| formula | symmetry | system | method | remark | result | experiment |
|---|---|---|---|---|---|---|
| ordered Cd₀.₆₂₅Hg₀.₁₂₅Zn₀.₂₅Se | P3m1, #156 | +2% uniaxial deformation along [0001] | mBJ | - | calculated band gap 1.2 eV | - |
| CoVP₂O₈ | P2₁/m, #11 | - | PBE+U | - | total magnetic moment per atom 0.2 μ_B/atom | - |
| Hf2ZrS6 | R-3 | +2% biaxial strain in the (0001) plane, other dimensions held | vdW-DF-cx | without LO-TO splitting | top zone-centre optical mode 318 cm-1 | - |
| CoNiAl2 | Pm | -0.8% biaxial strain in the (001) plane | DFT-PBEsol | - | cell length a 4.276 Å; lattice parameter b 2.744 Å; c-axis length 8.128 Å; mass density 5.994 g/cm^3; average nearest-neighbor distance 2.414 Å; shortest Co–X distance (X in the first shell) 2.354 Å | - |
| ScAl₂As₃ | P6̄m2, #187 | - | DFT-PBE | doubtful: it includes the strain energy of another functional's geometry | formation energy -0.5 eV per atom | - |
| La₂PtTiO₆ | P4/mmm, #123 | 6 GPa | DFT-PBEsol | - | DOS near EF (about ±0.2 eV) 0.248 states/eV per atom | - |
| NaCl-type GaTe | - | 4 GPa | WC | - | DOS near EF (about ±0.2 eV) 0.357 states/eV per atom | - |
| ordered In₀.₂Al₀.₈P | R3m, #160 | -1% uniaxial deformation along [0001] | DFT-PBE | doubtful: the differences between the cells may be largely numerical noise or rounding | me* 0.35 m_e | - |
| ZnSiN₂ | P3m1, #156 | - | HSE06@PBE | - | calculated band gap 2.2 eV | - |
| CdMnTe2 | Cm | - | HSE03 | - | total magnetic moment per atom 0.0 μ_B/atom | - |
| HfTi₂VS₈ | Pmmm, #47 | - | DFT-PBE | - | volume 20 Å³ per atom | - |
| betaII-Li₃VO₄ | - | - | DFT-PBE | - | calculated minimum direct band gap 3.995 eV | optical gap 3.87 eV (single crystal, UV-visible transmission edge) |
| FeP₂ | Pnnm, #58 | at the lattice parameters of FeAs₂ | DFT-PBE | - | average nearest-neighbor distance 2.389 Å; mean distance d_avg of the 4 nearest atoms from the P site 2.398 Å | - |
| InAl₂ | P3̄m1, #164 | - | vdW-DF2 | - | calculated band gap 0.0 eV | - |
| Cd₂C | Fm3̄m, #225 | - | DFT-PBEsol | - | mass density 8.203 g/cm^3; average nearest-neighbor distance 2.497 Å; cell length a 5.767 Å; mean distance d_avg of the 4 nearest atoms from the Cd site 2.497 Å | - |
| Ba₂TiTaO₆ | P4/mmm, #123 | (001) biaxial strain, ε = -1% | SevenNet-l3i5 (machine-learned potential) | - | E_strain 2.945 meV/atom; average in-plane stress (tensile positive) -3.502 GPa | - |